Computed values

Experimentally, Al0.75Ga0.25N (alloy, wurtzite, P63mc) has a band gap of 5.25 eV (film, 300 K, deep-UV photoluminescence). GaAl3N4 (P-43m) (-3% biaxial strain in the (001) plane, other dimensions held) was studied in HSE06@PBE, where its calculated Eg (direct) equals 4.651 eV.
Ta2Cl (C2/m) was studied in PBEsol, where its incompressibility equals 127 GPa.